Relaxed structures from a DFT study of interstitial Ar in Nb2O5 (C2/c)

They can include metastable forms and reference structures, such as a clean host or a free molecule. Learned potentials proposed many of the starting structures, and made any amorphous part.

A periodic cell (1 Ar, 20 Nb and 50 O atoms, charge -1, net moment 1 μB), relaxed in HSE06 with forces of up to 0.24 eV/Å left:
71
Lattice="6.3972 -7.3394 0.0298 -7.8231 -2.4465 5.3619 -4.9713 -7.3394 -5.4214" pbc="T T T"
O 1.089 -14.044 -4.052
Nb -0.805 -13.575 -4.107
Nb -3.553 -11.019 -4.026
Nb -3.511 -6.191 -3.984
O -1.726 -15.067 -3.377
O -1.723 -10.109 -3.377
O -4.24 -9.52 -2.861
O 2.352 -12.1 -2.628
O -7.125 -10.068 -2.577
O -0.83 -12.547 -2.516
O -0.745 -7.584 -2.535
O -3.315 -11.901 -1.968
O 3.228 -9.511 -2.02
O -3.186 -7.054 -2.027
Nb -4.256 -13.442 -1.359
O -6.121 -12.907 -1.412
Nb -1.378 -11.072 -1.42
O 0.421 -10.363 -1.417
Nb -7.813 -8.524 -1.395
Nb -4.184 -8.523 -1.367
O -6.019 -7.904 -1.388
Nb -1.269 -6.018 -1.333
O 0.5 -5.471 -1.271
Nb 2.216 -10.971 -1.248
Nb 2.441 -6.013 -1.196
O -2.457 -14.332 -0.737
O -8.805 -11.956 -0.745
O -2.426 -9.443 -0.716
O 3.904 -7.345 -0.616
O -2.349 -4.564 -0.624
O -4.87 -14.958 -0.073
O -4.876 -10.038 -0.148
O 1.463 -7.613 -0.094
O -4.928 -5.109 -0.138
O 1.501 -2.762 -0.141
O -1.472 -11.949 0.134
O -7.905 -9.478 0.09
O -1.389 -7.084 0.101
O -1.328 -2.275 0.167
O -3.966 -7.668 0.617
O -3.983 -12.571 0.69
O -10.32 -10.17 0.656
O -3.893 -2.782 0.666
O 2.301 -5.271 0.899
Ar -7.035 -13.633 1.061
Nb -2.098 -8.644 1.218
O -6.825 -6.822 1.164
Nb -8.628 -6.149 1.25
Nb -8.596 -10.972 1.336
O -0.329 -9.294 1.326
Nb -5.065 -6.223 1.261
O -6.703 -11.267 1.406
Nb -4.873 -10.92 1.397
Nb 1.445 -8.6 1.361
O -0.365 -4.396 1.413
Nb -2.116 -3.723 1.357
O -3.065 -10.15 2.007
O -9.47 -7.705 1.996
O -3.171 -5.256 2.015
O -5.68 -4.592 2.481
O 0.732 -7.129 2.598
O -5.444 -9.407 2.652
O -2.186 -7.618 2.684
O -8.506 -5.234 2.788
O -4.82 -6.867 3.141
O -4.638 -2.146 3.367
Nb -2.954 -6.105 3.822
Nb -2.779 -11.115 4.041
Nb -5.635 -3.672 3.995
O -7.422 -3.022 4.041
O -3.545 -7.547 4.951

A periodic cell (1 Ar, 20 Nb and 50 O atoms, charge -2), relaxed in HSE06 with forces of up to 0.18 eV/Å left:
71
Lattice="6.3972 -7.3394 0.0298 -7.8231 -2.4465 5.3619 -4.9713 -7.3394 -5.4214" pbc="T T T"
Nb -0.686 -13.518 -4.218
Nb -3.697 -11.121 -4.13
O -5.306 -6.836 -4.124
Nb -3.558 -6.137 -4.047
O -1.586 -15.03 -3.409
O -1.755 -10.101 -3.407
O -4.275 -9.459 -2.928
O -0.758 -12.455 -2.766
O 2.147 -11.997 -2.788
O -7.055 -10.125 -2.619
O -0.741 -7.586 -2.574
O -3.387 -11.724 -2.271
O -3.225 -7.003 -2.062
O 3.041 -9.42 -1.949
Nb -1.541 -10.96 -1.636
O 0.26 -10.416 -1.396
Nb -7.693 -8.677 -1.425
Nb -4.195 -8.543 -1.417
O -5.976 -7.873 -1.368
Nb -1.406 -6.035 -1.389
O 0.373 -5.427 -1.36
O -5.918 -12.769 -1.281
Nb 2.113 -10.952 -1.318
Nb 2.215 -6.068 -1.317
Nb -3.888 -13.319 -1.067
O -8.819 -7.352 -0.77
O -2.467 -4.519 -0.764
O -8.765 -11.868 -0.662
O -2.433 -9.478 -0.739
O 3.953 -6.972 -0.706
O -2.066 -12.416 -0.516
O -4.932 -10.043 -0.187
O -4.905 -14.883 -0.089
O 1.504 -7.551 -0.102
O -4.889 -5.137 -0.08
O 1.452 -2.635 -0.099
O -7.788 -14.412 0.031
O -7.713 -9.6 0.125
O -1.526 -7.002 0.085
O -1.47 -2.133 0.109
O -10.309 -10.083 0.625
O 2.418 -5.193 0.629
O -3.951 -7.683 0.659
O -3.976 -2.769 0.67
O -4.052 -12.473 0.906
Ar -0.672 -11.181 1.093
Nb -8.739 -6.237 1.134
O -6.763 -6.699 1.245
O -0.465 -4.358 1.152
Nb -2.312 -3.668 1.241
Nb -8.529 -11.018 1.289
O -6.785 -11.734 1.369
Nb -5.052 -10.934 1.362
O -0.363 -8.818 1.394
Nb -2.229 -8.492 1.35
Nb -5.012 -6.193 1.389
Nb 1.448 -8.334 1.519
O -3.175 -10.049 2.01
O -9.566 -7.723 1.957
O -3.087 -5.224 2.024
O -5.711 -9.485 2.51
O 0.961 -6.96 2.674
O -5.498 -4.762 2.727
O -2.169 -7.533 2.833
O -8.69 -5.192 2.818
O -4.656 -7.053 3.33
O -4.603 -2.177 3.322
Nb -2.788 -11.108 3.916
O -1.009 -10.332 3.964
Nb -2.665 -5.973 4.03
Nb -5.616 -3.629 4.106

A periodic cell (1 Ar, 20 Nb and 50 O atoms, charge +4), relaxed in DD-RSH-CAM with forces of up to 0.27 eV/Å left:
71
Lattice="6.3972 -7.3394 0.0298 -7.8231 -2.4465 5.3619 -4.9713 -7.3394 -5.4214" pbc="T T T"
Nb -0.617 -13.234 -4.171
O 1.097 -13.993 -4.061
Nb -3.566 -11.013 -4.05
Nb -3.489 -6.061 -3.986
Nb -0.864 -8.714 -3.889
O -1.677 -14.952 -3.453
O -1.761 -10.188 -3.304
O 2.173 -11.942 -2.764
O -4.22 -9.529 -2.797
O -0.77 -12.494 -2.555
O -7.368 -10.183 -2.461
O -0.809 -7.734 -2.424
O -3.263 -11.884 -2.036
O -3.266 -7.02 -1.994
O 3.128 -9.43 -1.929
Nb -7.95 -8.215 -1.787
Nb -4.237 -13.42 -1.354
O -6.006 -12.848 -1.427
O 0.278 -10.339 -1.358
O -6.129 -7.978 -1.436
O 0.325 -5.496 -1.356
Nb -1.504 -11.05 -1.318
Nb 2.041 -10.928 -1.307
Nb -4.293 -8.529 -1.338
Nb -1.449 -6.172 -1.338
Nb 2.135 -6.037 -1.279
O -7.413 -10.69 -1.186
O -8.509 -11.558 -0.894
O -2.407 -14.286 -0.7
O -2.494 -9.448 -0.653
O 3.953 -6.916 -0.605
O -2.442 -4.539 -0.626
O -4.863 -14.922 -0.098
O -4.942 -10.025 -0.062
O 1.438 -7.569 -0.088
O -4.916 -5.08 -0.089
O 1.708 -2.596 -0.047
O -7.91 -14.214 0.106
O -1.531 -11.922 0.198
O -1.508 -7.042 0.178
O -1.526 -2.089 0.231
O -3.975 -12.543 0.719
O -10.165 -10.05 0.668
O -4.001 -7.643 0.703
O 2.399 -5.163 0.714
O -3.984 -2.738 0.693
Ar -7.44 -8.913 0.809
Nb -2.217 -3.786 1.091
Nb -2.278 -8.691 1.234
O -6.831 -11.581 1.348
O -0.453 -9.228 1.294
Nb 1.298 -8.588 1.333
O -0.414 -4.224 1.298
Nb -5.012 -11.041 1.394
O -6.78 -6.533 1.411
Nb -4.996 -6.075 1.389
Nb -8.642 -6.026 1.428
O -3.18 -10.121 2.044
O -3.098 -5.233 2.025
O -9.573 -7.622 2.064
O 0.791 -7.079 2.592
O -5.574 -4.52 2.639
O -5.598 -9.525 2.657
O -2.144 -7.697 2.841
O -8.62 -5.107 2.91
O -4.664 -6.95 3.374
O -4.683 -1.981 3.401
Nb -2.753 -6.265 3.79
Nb -2.951 -10.925 4.114
O -1.122 -10.318 4.093
Nb -5.743 -3.503 4.065

A periodic cell (1 Ar, 20 Nb and 50 O atoms, charge +3, net moment 1 μB), relaxed in DD-RSH-CAM with forces of up to 0.15 eV/Å left:
71
Lattice="6.3972 -7.3394 0.0298 -7.8231 -2.4465 5.3619 -4.9713 -7.3394 -5.4214" pbc="T T T"
Nb -0.661 -13.285 -4.111
O 1.076 -14.039 -4.044
Nb -3.632 -11.051 -4.026
Nb -0.853 -8.844 -3.984
Nb -3.522 -6.11 -3.983
O -1.74 -14.896 -3.429
O -1.794 -10.233 -3.307
O 2.146 -11.963 -2.782
O -7.007 -9.831 -2.838
O -4.251 -9.563 -2.748
O -0.778 -12.497 -2.532
O -0.817 -7.753 -2.497
O -3.283 -11.916 -1.979
O 3.107 -9.444 -1.956
O -3.277 -7.032 -2.018
Nb -7.884 -8.203 -1.732
O -7.125 -10.238 -1.636
O -6.064 -12.812 -1.356
O 0.252 -10.342 -1.368
O -6.084 -7.87 -1.38
Nb -1.377 -6.272 -1.434
O 0.351 -5.503 -1.361
Nb -4.281 -13.444 -1.321
Nb -1.552 -11.017 -1.274
Nb 2.019 -10.918 -1.347
Nb -4.252 -8.528 -1.306
Nb 2.171 -6.039 -1.27
O -2.415 -14.286 -0.685
O -2.443 -4.587 -0.738
O -8.828 -11.821 -0.604
O -2.503 -9.446 -0.641
O 3.955 -6.937 -0.604
O -4.876 -14.933 -0.084
O 1.437 -7.576 -0.07
O -4.917 -5.069 -0.078
O -4.946 -10.017 -0.033
O 1.471 -2.64 -0.002
O -7.871 -14.282 0.128
O -1.512 -7.056 0.144
O -1.5 -2.162 0.12
O -1.519 -11.927 0.218
O -3.974 -12.549 0.731
O -10.214 -10.076 0.695
O -4.002 -7.615 0.716
O 2.406 -5.166 0.718
O -3.972 -2.757 0.658
Ar -7.46 -8.989 0.761
Nb -2.219 -3.882 0.943
O -0.452 -4.34 1.318
O -6.815 -11.622 1.353
Nb -4.979 -11.034 1.424
O -0.42 -9.181 1.351
Nb -2.241 -8.556 1.366
Nb 1.347 -8.598 1.351
O -6.778 -6.573 1.402
Nb -8.64 -6.055 1.414
Nb -5 -6.071 1.391
O -9.565 -7.649 2.049
O -3.17 -10.093 2.071
O -3.138 -5.123 2.068
O 0.748 -7.105 2.641
O -5.608 -9.522 2.655
O -5.589 -4.551 2.671
O -2.219 -7.551 2.838
O -8.612 -5.1 2.874
O -4.669 -6.947 3.397
O -4.553 -2.055 3.404
Nb -2.876 -6.03 3.982
Nb -2.871 -10.896 4.083
O -1.057 -10.321 4.127
Nb -5.653 -3.558 4.122

A periodic cell (1 Ar, 20 Nb and 50 O atoms, charge +2), relaxed in DD-RSH-CAM with forces of up to 0.21 eV/Å left:
71
Lattice="6.3972 -7.3394 0.0298 -7.8231 -2.4465 5.3619 -4.9713 -7.3394 -5.4214" pbc="T T T"
Nb -0.722 -13.5 -4.108
Nb -3.501 -11.069 -4.134
Nb -3.579 -5.98 -3.938
O -5.349 -6.665 -3.842
O -1.697 -10.123 -3.454
O -1.693 -15.03 -3.393
O -4.183 -9.549 -2.956
O 2.248 -11.877 -2.807
O -0.797 -12.468 -2.671
O -7.168 -10.091 -2.661
O -0.666 -7.651 -2.557
O -3.251 -11.929 -2.089
O -3.198 -7.045 -2.057
O 3.222 -9.45 -1.948
Nb -4.17 -8.613 -1.465
Nb -4.225 -13.433 -1.365
O -6.05 -12.868 -1.439
Nb -1.435 -11.038 -1.423
Nb -7.782 -8.59 -1.38
O -5.984 -8.021 -1.366
Nb -1.409 -6.119 -1.38
Nb 2.194 -6.105 -1.396
O 0.402 -5.526 -1.377
O 0.396 -10.432 -1.33
Nb 2.184 -10.952 -1.244
O -2.412 -9.504 -0.761
O -2.405 -14.414 -0.704
O -8.896 -11.882 -0.746
O 3.982 -7.049 -0.706
O -2.403 -4.602 -0.701
O -4.872 -10.153 -0.227
O -4.82 -5.297 -0.224
O 1.455 -2.714 -0.224
O -4.911 -14.933 -0.102
O 1.533 -7.604 -0.128
O -7.887 -14.449 -0.028
O -1.461 -12.025 0.04
O -7.811 -9.599 0.084
O -1.473 -7.109 0.088
O -1.465 -2.278 0.07
O -3.896 -12.61 0.63
O -3.9 -7.856 0.55
O 2.45 -5.22 0.622
O -3.935 -2.802 0.643
O -10.259 -10.069 0.755
Nb -4.811 -6.407 1.173
Nb -4.837 -11.047 1.28
O -0.271 -9.167 1.264
Nb -2.057 -8.652 1.288
O -6.688 -6.787 1.261
Nb -8.513 -6.216 1.257
O -0.32 -4.34 1.303
Nb -2.126 -3.748 1.297
O -6.64 -11.721 1.353
Nb -8.387 -11.098 1.361
Nb 1.531 -8.529 1.358
O -3.114 -10.165 1.942
O -3.243 -5.255 1.947
O -9.512 -7.696 1.986
Ar -5.936 -4.28 2.015
O -5.58 -9.533 2.504
O 0.795 -7.124 2.609
O -2.212 -7.608 2.714
O -8.545 -5.187 2.716
O -4.697 -6.965 3.241
O -4.673 -2.171 3.434
O -0.957 -10.271 3.568
Nb -2.886 -6.091 3.949
Nb -2.87 -11.054 4.007
Nb -5.613 -3.432 4.511
O -7.552 -2.738 4.922

A periodic cell (1 Ar, 20 Nb and 50 O atoms, charge +1, net moment 1 μB), relaxed in DD-RSH-CAM with forces of up to 0.18 eV/Å left:
71
Lattice="6.3972 -7.3394 0.0298 -7.8231 -2.4465 5.3619 -4.9713 -7.3394 -5.4214" pbc="T T T"
Nb -0.768 -13.582 -4.056
Nb -3.479 -11.006 -4.042
O -5.316 -6.73 -4.017
Nb -3.504 -6.164 -4.009
O -1.721 -15.06 -3.402
O -1.72 -10.089 -3.377
O -4.198 -9.515 -2.852
O -0.839 -12.574 -2.588
O 2.355 -12.083 -2.611
O -7.14 -10.044 -2.609
O -0.762 -7.568 -2.553
O -3.258 -11.914 -2.022
O 3.167 -9.464 -1.996
O -3.192 -7.038 -2.012
Nb -4.212 -13.442 -1.354
O -6.061 -12.859 -1.402
Nb -1.435 -11.008 -1.378
O 0.385 -10.431 -1.4
Nb -7.847 -8.528 -1.407
Nb -4.239 -8.522 -1.379
O -6.046 -7.931 -1.388
Nb 2.173 -6.058 -1.299
Nb -1.429 -6.047 -1.343
O 0.376 -5.465 -1.33
Nb 2.2 -10.969 -1.238
O -2.454 -14.33 -0.71
O -8.798 -11.955 -0.741
O -2.408 -9.463 -0.726
O 3.899 -7.108 -0.663
O -2.39 -4.545 -0.607
O -4.847 -10.023 -0.165
O -4.895 -14.946 -0.079
O 1.454 -7.586 -0.078
O -4.914 -5.136 -0.079
O 1.506 -2.712 -0.108
O -1.483 -11.962 0.107
O -7.936 -9.47 0.068
O -1.434 -7.079 0.083
O -1.426 -2.173 0.126
O -10.342 -10.125 0.646
O -3.956 -7.667 0.628
O -3.979 -12.553 0.668
O 2.496 -5.203 0.704
O -3.929 -2.768 0.672
Ar -7.053 -13.578 1.119
Nb -2.139 -8.602 1.245
Nb -8.592 -10.939 1.332
Nb -4.874 -10.941 1.349
O -0.35 -9.248 1.306
O -6.8 -6.772 1.267
Nb -5.022 -6.209 1.323
Nb -8.602 -6.141 1.282
Nb -2.076 -3.638 1.311
O -6.713 -11.228 1.358
Nb 1.411 -8.608 1.362
O -0.319 -4.292 1.369
O -3.13 -10.099 2.018
O -9.512 -7.677 1.976
O -3.13 -5.225 2.012
O -5.557 -9.433 2.585
O -2.145 -7.557 2.649
O 0.776 -7.114 2.612
O -5.641 -4.649 2.556
O -8.588 -5.156 2.765
O -4.681 -6.975 3.288
O -4.663 -2.142 3.353
Nb -2.878 -5.98 3.774
Nb -2.855 -11.009 4.004
O -1.062 -10.386 4.039
Nb -5.667 -3.654 4.01
O -2.944 -7.589 5.013

A periodic cell (1 Ar, 20 Nb and 50 O atoms), relaxed in DD-RSH-CAM with forces of up to 0.22 eV/Å left:
71
Lattice="6.3972 -7.3394 0.0298 -7.8231 -2.4465 5.3619 -4.9713 -7.3394 -5.4214" pbc="T T T"
O 1.067 -14.028 -4.065
Nb -0.776 -13.552 -4.058
Nb -3.531 -11.036 -4.019
Nb -3.484 -6.191 -3.997
O -1.708 -15.049 -3.384
O -1.707 -10.111 -3.383
O -4.208 -9.537 -2.838
O -0.808 -12.556 -2.586
O 2.354 -12.095 -2.637
O -7.149 -10.061 -2.605
O -0.771 -7.58 -2.548
O -3.264 -11.914 -1.985
O 3.215 -9.507 -2.011
O -3.213 -7.057 -2.027
Nb -4.251 -13.447 -1.363
O -6.093 -12.939 -1.43
Nb -1.424 -11.003 -1.381
O 0.397 -10.426 -1.411
Nb -7.848 -8.542 -1.399
Nb -4.224 -8.515 -1.374
O -6.038 -7.941 -1.395
Nb 2.214 -10.992 -1.253
Nb -1.284 -6.034 -1.334
O 0.495 -5.498 -1.283
Nb 2.414 -6.001 -1.213
O -2.448 -14.347 -0.725
O -8.803 -11.95 -0.742
O -2.403 -9.464 -0.719
O 3.906 -7.307 -0.577
O -2.356 -4.581 -0.633
O -4.848 -14.964 -0.069
O -4.85 -10.024 -0.126
O 1.479 -7.617 -0.088
O -4.897 -5.112 -0.125
O 1.535 -2.783 -0.121
O -1.469 -11.959 0.1
O -7.923 -9.49 0.081
O -1.414 -7.086 0.091
O -1.36 -2.282 0.137
O -3.954 -7.666 0.612
O -3.972 -12.56 0.67
O -10.336 -10.149 0.666
O -3.9 -2.78 0.662
O 2.293 -5.322 0.883
Ar -6.998 -13.613 1.025
Nb -2.119 -8.608 1.25
O -6.819 -6.788 1.18
Nb -8.579 -10.971 1.337
O -0.34 -9.24 1.314
Nb 1.442 -8.6 1.35
Nb -8.626 -6.154 1.253
Nb -5.056 -6.22 1.27
O -6.697 -11.232 1.427
Nb -4.853 -10.923 1.395
O -0.357 -4.342 1.413
Nb -2.123 -3.715 1.35
O -3.071 -10.136 2.004
O -9.489 -7.702 1.997
O -3.154 -5.259 2.04
O -5.665 -4.607 2.495
O 0.775 -7.132 2.614
O -5.423 -9.417 2.676
O -2.195 -7.628 2.715
O -8.544 -5.213 2.755
O -4.787 -6.881 3.129
O -4.649 -2.157 3.37
Nb -2.959 -6.097 3.842
Nb -2.816 -11.102 4.047
Nb -5.645 -3.691 3.995
O -7.432 -3.082 4.044
O -3.593 -7.514 4.971

A periodic cell (1 Ar, 20 Nb and 50 O atoms, charge -1, net moment 1 μB), relaxed in DD-RSH-CAM with forces of up to 0.13 eV/Å left:
71
Lattice="6.3972 -7.3394 0.0298 -7.8231 -2.4465 5.3619 -4.9713 -7.3394 -5.4214" pbc="T T T"
O 1.1 -14.029 -4.066
Nb -0.824 -13.563 -4.122
Nb -3.558 -11.006 -4.016
Nb -3.523 -6.198 -3.982
O -1.736 -15.05 -3.374
O -1.722 -10.087 -3.37
O -4.231 -9.535 -2.835
O 2.359 -12.099 -2.619
O -7.144 -10.055 -2.609
O -0.757 -7.567 -2.556
O -0.844 -12.534 -2.511
O -3.33 -11.919 -1.97
O 3.226 -9.518 -2.014
O -3.206 -7.067 -2.04
O -6.121 -12.949 -1.407
Nb -1.372 -11.097 -1.43
O 0.424 -10.39 -1.398
Nb -7.813 -8.532 -1.407
Nb -4.178 -8.529 -1.356
O -6.023 -7.946 -1.383
Nb -4.252 -13.456 -1.349
Nb -1.258 -6.02 -1.34
O 0.501 -5.501 -1.269
Nb 2.218 -10.982 -1.243
Nb 2.454 -6.022 -1.184
O -8.806 -11.97 -0.752
O -2.455 -14.343 -0.73
O -2.433 -9.451 -0.708
O 3.934 -7.335 -0.634
O -2.345 -4.573 -0.62
O -4.853 -14.946 -0.051
O -4.87 -10.033 -0.118
O 1.5 -7.595 -0.061
O -4.904 -5.102 -0.114
O 1.51 -2.747 -0.116
O -1.487 -11.948 0.123
O -7.914 -9.493 0.063
O -1.407 -7.095 0.073
O -1.346 -2.281 0.142
O -3.976 -7.659 0.606
O -3.979 -12.564 0.688
O -10.318 -10.155 0.653
O -3.895 -2.77 0.663
O 2.309 -5.239 0.892
Ar -7.045 -13.633 1.077
Nb -2.104 -8.642 1.206
O -6.825 -6.787 1.161
Nb -8.638 -6.147 1.244
Nb -8.598 -10.964 1.331
O -0.331 -9.253 1.321
Nb -5.065 -6.221 1.27
Nb -2.123 -3.717 1.342
O -6.708 -11.256 1.409
Nb -4.874 -10.915 1.408
Nb 1.449 -8.598 1.372
O -0.37 -4.359 1.409
O -3.068 -10.14 2.002
O -9.464 -7.689 2.013
O -3.162 -5.249 2.025
O -5.665 -4.606 2.502
O 0.747 -7.136 2.618
O -5.439 -9.423 2.677
O -2.211 -7.611 2.656
O -8.519 -5.224 2.766
O -4.81 -6.889 3.132
O -4.644 -2.155 3.358
Nb -2.949 -6.109 3.808
Nb -2.776 -11.122 4.028
Nb -5.626 -3.684 4
O -7.415 -3.063 4.035
O -3.542 -7.537 4.942

A periodic cell (1 Ar, 20 Nb and 50 O atoms, charge -2), relaxed in DD-RSH-CAM with forces of up to 0.20 eV/Å left:
71
Lattice="6.3972 -7.3394 0.0298 -7.8231 -2.4465 5.3619 -4.9713 -7.3394 -5.4214" pbc="T T T"
Nb -0.693 -13.508 -4.221
Nb -3.697 -11.117 -4.122
O -5.309 -6.792 -4.135
Nb -3.553 -6.134 -4.045
O -1.593 -15.012 -3.408
O -1.735 -10.087 -3.394
O -4.26 -9.476 -2.909
O -0.776 -12.452 -2.775
O 2.166 -12.01 -2.773
O -7.074 -10.108 -2.644
O -0.755 -7.573 -2.6
O -3.362 -11.74 -2.288
O -3.234 -7.02 -2.072
O 3.044 -9.442 -1.955
Nb -1.53 -10.957 -1.645
O 0.272 -10.459 -1.395
Nb -7.702 -8.672 -1.439
Nb -4.185 -8.554 -1.413
O -5.973 -7.921 -1.373
Nb -1.409 -6.049 -1.395
O -5.919 -12.787 -1.274
Nb 2.126 -10.971 -1.312
Nb 2.218 -6.079 -1.304
O 0.364 -5.47 -1.349
Nb -3.875 -13.315 -1.056
O -8.799 -7.331 -0.764
O -2.459 -4.534 -0.758
O -8.762 -11.871 -0.664
O -2.434 -9.485 -0.743
O 3.941 -6.973 -0.695
O -2.086 -12.383 -0.505
O -4.915 -10.044 -0.162
O -4.876 -14.874 -0.068
O 1.511 -7.55 -0.068
O -4.87 -5.138 -0.06
O 1.48 -2.627 -0.079
O -7.811 -14.413 0.009
O -7.731 -9.602 0.092
O -1.546 -7.019 0.065
O -1.478 -2.14 0.087
O -10.305 -10.072 0.616
O 2.412 -5.187 0.617
O -3.957 -7.678 0.659
O -3.96 -2.776 0.661
O -4.066 -12.476 0.897
Ar -0.659 -11.17 1.094
Nb -8.747 -6.234 1.127
O -6.769 -6.67 1.235
O -0.456 -4.327 1.151
Nb -2.323 -3.663 1.233
Nb -8.536 -11.008 1.277
Nb -2.236 -8.484 1.347
O -6.788 -11.691 1.362
Nb -5.047 -10.93 1.376
O -0.377 -8.801 1.405
Nb -5.017 -6.193 1.394
Nb 1.434 -8.318 1.546
O -3.171 -10.04 2.017
O -9.568 -7.711 1.967
O -3.081 -5.212 2.037
O -5.702 -9.507 2.538
O 0.96 -6.965 2.684
O -5.489 -4.763 2.731
O -2.193 -7.522 2.818
O -8.697 -5.183 2.8
O -4.688 -7.07 3.313
O -4.61 -2.177 3.318
Nb -2.787 -11.114 3.91
O -1.005 -10.373 3.968
Nb -2.657 -5.974 4.024
Nb -5.613 -3.646 4.109

A periodic cell (20 Nb and 50 O atoms), relaxed in DD-RSH-CAM with forces of up to 0.24 eV/Å left:
70
Lattice="6.3972 -7.3394 0.0298 -7.8231 -2.4465 5.3619 -4.9713 -7.3394 -5.4214" pbc="T T T"
Nb -0.726 -13.483 -4.067
O -5.318 -6.739 -4.08
Nb -3.513 -6.145 -4.054
Nb -3.529 -11.038 -4.048
O -1.711 -14.999 -3.392
O -1.707 -10.103 -3.388
O 2.193 -11.982 -2.795
O -4.193 -9.544 -2.815
O -0.744 -12.478 -2.607
O -7.135 -10.039 -2.639
O -0.747 -7.585 -2.614
O -3.233 -11.915 -2.041
O 3.169 -9.47 -2.007
O -3.229 -7.025 -2.036
Nb -4.209 -13.424 -1.356
O -6.02 -12.842 -1.382
Nb -1.416 -10.98 -1.38
Nb -7.825 -8.538 -1.406
Nb -4.216 -8.534 -1.357
O -6.023 -7.942 -1.382
Nb -1.422 -6.091 -1.38
Nb 2.191 -10.987 -1.335
O 0.378 -10.379 -1.344
Nb 2.182 -6.088 -1.321
O 0.375 -5.486 -1.345
O -2.427 -14.35 -0.693
O -8.823 -11.912 -0.729
O -2.429 -9.46 -0.7
O 3.966 -7.019 -0.669
O -2.434 -4.571 -0.706
O -4.907 -14.944 -0.124
O -4.909 -10.045 -0.12
O 1.487 -7.599 -0.088
O -4.914 -5.148 -0.122
O 1.494 -2.704 -0.091
O -7.861 -14.426 0.051
O -1.465 -11.971 0.079
O -7.855 -9.526 0.053
O -1.464 -7.083 0.082
O -1.458 -2.196 0.076
O -10.331 -10.112 0.63
O -3.946 -12.557 0.655
O -3.946 -7.663 0.656
O 2.458 -5.219 0.693
O -3.929 -2.773 0.669
O -6.744 -11.635 1.307
Nb -8.556 -11.044 1.292
Nb -4.949 -11.035 1.341
O -0.347 -9.188 1.337
Nb -2.155 -8.595 1.312
O -6.75 -6.739 1.306
Nb -8.559 -6.143 1.278
Nb -4.95 -6.146 1.335
O -0.345 -4.298 1.33
Nb -2.162 -3.695 1.32
Nb 1.449 -8.585 1.374
O -3.145 -10.101 1.999
O -9.546 -7.658 1.972
O -3.147 -5.211 1.999
O -5.625 -9.539 2.581
O 0.777 -7.1 2.614
O -5.626 -4.648 2.576
O -8.581 -5.136 2.738
O -2.178 -7.586 2.769
O -4.657 -7.022 3.352
O -4.647 -2.135 3.356
Nb -2.849 -10.98 4.012
Nb -2.857 -6.094 4.011
Nb -5.641 -3.648 4.036
O -7.447 -3.046 4.017

A periodic cell (1 Ar, 20 Nb and 50 O atoms, charge +2), relaxed in HSE06 with forces of up to 0.20 eV/Å left:
71
Lattice="6.3972 -7.3394 0.0298 -7.8231 -2.4465 5.3619 -4.9713 -7.3394 -5.4214" pbc="T T T"
O 1.098 -14.061 -4.294
Nb -0.663 -13.336 -4.164
Nb -3.631 -11.13 -4.055
Nb -3.517 -6.169 -4.024
Nb -0.863 -8.85 -3.897
O -1.819 -10.291 -3.299
O 2.15 -12.036 -2.781
O -4.265 -9.661 -2.779
O -0.778 -12.52 -2.583
O -7.125 -10.054 -2.533
O -0.845 -7.771 -2.48
O -5.949 -7.579 -2.275
O -3.271 -11.99 -2
O -3.273 -7.078 -1.997
O 3.125 -9.497 -1.946
Nb -7.877 -8.316 -1.886
Nb -4.268 -13.492 -1.362
O -6.062 -12.809 -1.368
Nb -1.483 -11.063 -1.293
Nb 2.123 -11.021 -1.305
O 0.303 -10.414 -1.331
Nb -4.232 -8.628 -1.335
Nb -1.494 -6.141 -1.303
Nb 2.118 -6.088 -1.322
O 0.303 -5.508 -1.337
O -6.132 -7.862 -0.888
O -2.388 -14.387 -0.775
O -8.787 -11.808 -0.651
O -2.518 -9.5 -0.699
O 3.924 -6.986 -0.66
O -2.491 -4.593 -0.635
O 1.374 -7.649 -0.167
O -4.853 -14.981 -0.127
O -4.962 -10.122 -0.084
O -4.976 -5.174 -0.087
O 1.484 -2.708 -0.041
O -7.892 -14.291 0.137
O -1.497 -12.015 0.198
O -1.511 -7.111 0.179
O -1.507 -2.165 0.172
Ar -7.569 -9.171 0.618
O -3.971 -12.63 0.711
O -10.259 -10.147 0.693
O -3.986 -7.709 0.729
O 2.403 -5.26 0.69
O -4.005 -2.798 0.702
O -0.467 -9.304 1.313
Nb 1.27 -8.642 1.292
O -0.452 -4.389 1.324
Nb -2.215 -3.683 1.333
O -6.813 -11.716 1.38
Nb -4.993 -11.121 1.397
Nb -2.273 -8.605 1.396
Nb -4.999 -6.157 1.394
Nb -8.619 -6.136 1.403
O -6.787 -6.72 1.465
O 3.158 -7.629 1.879
O -9.565 -7.709 2.029
O -3.201 -10.171 2.059
O -3.182 -5.217 2.058
O -5.657 -9.556 2.583
O 0.688 -7.138 2.566
O -5.616 -4.607 2.64
O -2.198 -7.622 2.874
O -8.609 -5.176 2.878
O -4.676 -6.995 3.409
O -4.607 -2.063 3.367
Nb -2.887 -6.008 3.989
O -7.459 -3.031 4.045
Nb -2.883 -10.957 4.08
Nb -5.655 -3.605 4.096
